Sr3Hf2SnO9 (space group P-3m1) (-0.8% equibiaxial strain in (0001)) was studied in PET-OMAD-S (machine-learned potential), where its volume equals 13.5 Å³/atom.

Al3NPSb (space group P3m1) (uniaxial [11-20] strain of +1.5%) was studied in DFT (LDA), where its volume equals 18.9 Å³/atom.

Within DFT-PBEsol, IrCoGeSi (space group P2_1) (uniaxial [001] strain of -1%) is found to have a volume of 12.7 Å³/atom.

Within PET-OMAD-S (machine-learned potential), BaHfH6 (space group R-3m) (at 6 gigapascals) is found to have a volume of 8.3 Å³/atom.

Within DFT-PBE, Y4MgZnSe8 (space group F-43m) is found to have a volume of 27.9 Å³/atom.

Within DFT-PBEsol, Zn5S2Se2Te (space group R3m) (-0.8% equibiaxial strain in (0001)) is found to have a volume of 21.9 Å³/atom.

TiCu (space group P-6m2) was studied in EAM (force field) (remark: doubtful: it relaxed to a cell whose proportions differ from the given one's by over 8%), where its volume equals 15.1 Å³/atom. In the lab, TiCu (P4/mmm) shows a volume of 14.08 Å³/atom (diffraction).

Sc2InGaSe6 (space group R3) was studied in SevenNet-0 (machine-learned potential), where its volume equals 24.6 Å³/atom.

SbFeO3 (space group R3c) was studied in MACE-MPA-0 (machine-learned potential), where its volume equals 13.9 Å³/atom.

WMoS2Se2 (space group P3m1) (uniaxial [11-20] strain of +2%) was studied in GFN1-xTB (tight binding), where its volume equals 18.4 Å³/atom.

Within optB88-vdW, InGaN2 (space group R-3m) (at 16 gigapascals) is found to have a volume of 10.8 Å³/atom.

AuAg9In2 (space group Cmmm) (at 6 GPa) was studied in PET-OMat-S (machine-learned potential), where its volume equals 17.5 Å³/atom.

Within DFT-PBEsol, K5AgSe3 (space group P-62m) is found to have a volume of 35.6 Å³/atom.

Within DFT-PBE, Mg4Se3S (space group Pm-3m) is found to have a volume of 20.1 Å³/atom.

CuInTe2 (space group I-42d) (+2.25% biaxial strain in the (110) plane) was studied in DFT-PBE, where its volume equals 32.2 Å³/atom. As measured, unstrained CuInTe2 (I-42d) has a volume of 29.33 Å³/atom (diffraction).

FeCoB2 (space group Pmc2_1) was studied in PET-OMat-S (machine-learned potential), where its volume equals 7.8 Å³/atom.

Within PBE+D3(BJ), TaPtS2Se2 (space group P-3m1) is found to have a volume of 19.7 Å³/atom.

Ga3ScAl2N6 (space group P31m) (+0.5% equibiaxial strain in (0001)) was studied in DFT-PBEsol, where its volume equals 11.6 Å³/atom.

Within DFT (LDA), SnBi2Se2Te2 (space group R3m) is found to have a volume of 29.5 Å³/atom.

Within PBE+D3(BJ), Zr3TiS4Se4 (space group P3m1) is found to have a volume of 22.2 Å³/atom.

Within PBE+U, Sr2NiGaO5 (space group Ima2) is found to have a volume of 13.8 Å³/atom.

Within DFT-PBE, TaVO5 (space group Pm) (at 6 gigapascals) is found to have a volume of 12.0 Å³/atom. When TaVO5 (Pnma) at ambient pressure is measured, the volume is 16.19 Å³/atom (diffraction).

Within DFT-PBEsol, ZrPt6Si6 (space group P6/mmm) (at 10 gigapascals) is found to have a volume of 14.6 Å³/atom.

Within DFT-PBEsol, CoNiGe2 (space group Pmn21) is found to have a volume of 12.9 Å³/atom.